DFT results

compound  symmetry  case  experiment  theory  result
titanium monoselenide  P63/mmc, no. 194  -  a = 3.572, c = 6.205 Å (NiAs type)  DFT (PBEsol)  lattice constant a 3.358 Å; c-axis lattice parameter 6.760 Å; density 6.381 g/cm^3; ⟨dNN⟩ 2.572 Å; minimum first-shell distance around Se 2.572 Å; distance from selenium to the furthest atom in its first coordination sphere 2.572 Å
TiPtCu  P4/nmm  -  -  PET-MAD-S 1.6 (machine-learned potential)  softest optical mode frequency at q = 0 (negative if unstable) 78.31 cm-1
TeO3  R-3c  at 4 GPa  TeO3 (VF3-type rhombohedral (phase I, beta-TeO3), R-3c) at ambient pressure: band gap = 3.25 eV (powder)  HSEsol  calculated band gap Eg 3.07 eV
Pd4Ni  Immm, no. 71  fixed Rh4Ni cell  -  DFT (PBEsol)  softest optical mode frequency at q = 0 (negative if unstable) 79.62 cm-1